- 1T-niobium diselenide in P3̄m1, under 8 GPa pressure: HSE06+D3(BJ) computed band-gap energy 0.00 eV [measured: NbSe2 (P63/mmc) at ambient pressure: band gap 0 eV (a metal, no gap)]
- rhombohedral MoNbTi₆C₄ in R3m: SevenNet-l3i5 (machine-learned potential) (remark: without LO-TO splitting) highest-frequency Γ mode without LO–TO splitting 686 1/cm
- monoclinic PtSiS₃ in C2/m: r²SCAN+rVV10 average distance between S and its 2 nearest neighbours 2.209 angstrom
- orthorhombic ordered In₀.₅Ga₀.₅VAs₂ in Amm2: LDA computed band-gap energy 0.00 eV
- tetragonal ZnCu₂Sc₃ in P4/mmm: AM05 volume per atom 17.1 Å^3/atom
- trigonal ordered ZnS₀.₅Se₀.₅ in P3m1: Stillinger-Weber (force field) volume per atom 21.4 Å^3/atom
- trigonal Ga₂Mo₃ZrC₂ in P3m1: SevenNet-l3i5 (machine-learned potential) elastic stiffness c44 70.29 GPa, polycrystalline Poisson's ratio ν (Hill average) 0.332, polycrystalline P-wave velocity 5.488 km/s, transverse elastic wave velocity in the polycrystal 2.752 km/s, Debye characteristic temperature from elastic data 378.3 K
- tetragonal AgTi₂ in I4/mmm, -1% axial strain in the [001] direction: SevenNet-l3i5 (machine-learned potential) volume per atom 17.4 Å^3/atom
- orthorhombic PdKCsCl₄ in Pmmm, -1.5% (001) biaxial strain: BEEF-vdW strain energy per atom 1.673 meV per atom, average in-plane stress (σxx + σyy)/2 (tensile > 0) -0.410 GPa
- rhombohedral sodium hydrogen selenide in R3̄m: r2SCAN ΔHf -0.71 eV per atom [measured: NaHSe (II, R-3m): formation enthalpy -27.8 kcal/mol, or -0.402 eV/atom]
- Sc2IrCu in Fm-3m: r2SCAN lowest q = 0 optical phonon frequency ν_opt (minus sign if imaginary) 104.9 1/cm
- tetragonal Au₂Mn in I4/mmm: SCAN+rVV10 computed band-gap energy 0.00 eV